Computed values

YSc₂N₃ in I4/mmm, no. 139 / DFT (PBEsol) / formation energy per atom -1.9 eV/atom
Th2S3-type titanium(III) oxide in Pnma, no. 62 / DFT (PBEsol) (remark: doubtful: it includes the strain energy of another functional's geometry) / formation energy per atom -3.0 eV/atom; vs measured: Ti2O3 (R-3c): formation enthalpy -1521 kJ/mol, or -3.153 eV/atom (298 K, Kubaschewski thermochemical tables)
Cd₂Hg₂SeTe₃ in P3m1, no. 156 / DFT (PBEsol) / formation energy per atom -0.2 eV/atom
Sc3In2AlN6 in C2/m / DFT (PBE) (remark: doubtful: it includes the strain energy of another functional's geometry) / formation energy per atom -0.9 eV/atom
vacancy-ordered double perovskite rubidium hexachlorotellurate in Fm3̄m, no. 225 / LAK (remark: doubtful: it includes the strain energy of another functional's geometry) / formation energy per atom -1.5 eV/atom; vs measured: formation enthalpy -1237 kJ/mol (single crystal, 298 K)
Mg₃ZnS₃Se in Pmm2, no. 25 / DFT (PBEsol) / formation energy per atom -1.2 eV/atom
ordered BiI₀.₅Br₀.₅ in C2/m, no. 12 / MACE-MPA-0+D3(BJ) (machine-learned potential) / formation energy per atom -0.6 eV/atom
In₃Al₂GaAs₃Sb₃ in Cm, no. 8 / PET-MAD-S 1.6 (machine-learned potential) / formation energy per atom -0.3 eV/atom
Y3InPN3 in P4/mmm / SevenNet-0 (machine-learned potential) / formation energy per atom -1.0 eV/atom
Cr₂SbTe in P6̄m2, no. 187 / DFT (PBEsol) / formation energy per atom 0.1 eV/atom
Hf₃Zr₃C₂N₄ in Pm, no. 6 / revTPSS (remark: doubtful: it includes the strain energy of another functional's geometry) / formation energy per atom -1.6 eV/atom
TiNiSi₂ in Pmn2₁, no. 31 / vdW-DF-cx (remark: doubtful: it includes the strain energy of another functional's geometry) / formation energy per atom -0.6 eV/atom
InAl4P5 in R3m / PET-OMat-S (machine-learned potential) / formation energy per atom -0.5 eV/atom
Mg8Si3Ge in Pm-3m / WC / formation energy per atom -0.2 eV/atom
W₃S₄Se₂ in Cm, no. 8, sheet, 1 layer thick / r2SCAN+rVV10 (remark: doubtful: it includes the strain energy of another functional's geometry) / formation energy per atom -0.8 eV/atom
perovskite yttrium scandate / SevenNet-0 (machine-learned potential) / formation energy per atom -3.6 eV/atom